MgCdNF (P3m1), at 1.5 GPa by MACE-MPA-0 (machine-learned potential) (remark: without LO-TO splitting) → maximum zone-center phonon frequency (no LO-TO splitting) 545 1/cm
cubic rubidium sulphide, at 3 GPa by PBE → a-axis length 7.478 Å, D_calc 3.224 g/cm^3, average nearest-neighbor distance 3.238 Å, shortest S–X distance (X in the first shell) 3.238 Å, maximum first-shell bond length around sulfur 3.238 Å, ΔV/V -13.05 % [experimental value: Rb2S (C1, Fm-3m) at ambient pressure: density 2.912 g/cm³; Rb2S (fluorite or antifluorite type, Fm-3m) at ambient pressure: a = 7.665 Å]
gold (Au) (Fm-3m), at 16 GPa by PBE → mean density of states in a window of roughly ±0.2 eV centred on EF 0.273 states/eV per atom, mean magnitude of the group velocity on the Fermi surface 13.71 10⁵ m/s
Pb2SnTiO6 (I4mm) by HSE06 → theoretical lowest direct band-gap energy E_dir 3.306 eV
HfTi2SiO8 (Pm), -1.5% uniaxial strain along [010] by PBEsol → effective mass of electrons 1.02 mₑ
TaRuCo2 (P4/mmm) by PBE → mean density of states in a window of roughly ±0.2 eV centred on EF 1.066 states/eV per atom, mean magnitude of the group velocity on the Fermi surface 3.149 10⁵ m/s, Drude plasma energy ħω_p averaged over directions 5.072 eV, in-plane Drude plasma frequency 4.835 eV, c-axis unscreened plasma energy 5.516 eV, bulk resistivity × MFP, directional mean 6.735 10⁻¹⁶ Ω m²
MgNd4Co (F-43m) by PBE (remark: 4f levels left out) → theoretical gap between occupied and unoccupied bands at the sampled k-points (may overestimate the band gap, reported as 0 below 0.1 eV) 0.00 eV
KNbO3 (P4mm), +1.5% biaxial strain in the (001) plane by MACE-MPA-0 (machine-learned potential) → V/N 13.9 Å³ per atom [experimental value: unstrained KNbO3 (P4mm): volume 12.98 Å³/atom (diffraction)]
InN (F-43m) by PBEsol → GH 52.79 GPa, Hill-averaged Young's modulus 140.2 GPa, C11 173.1 GPa, C12 117.3 GPa, C44 80.83 GPa, Hill-averaged Poisson ratio 0.328
TaNbO5 (Pmc21), -3% uniaxial strain along [100] by r²SCAN → orientationally averaged effective hole mass (harmonic average) 1.635 mₑ
GaAl5N4As2 (P3m1), -1.5% biaxial strain in the (0001) plane by PET-OMAD-S (machine-learned potential) → V/N 13.7 Å³ per atom
molybdenum diselenide (MoSe2), 2D sheet, +1% biaxial strain in its plane by PBEsol (remark: without LO-TO splitting) → maximum zone-center phonon frequency (no LO-TO splitting) 352 1/cm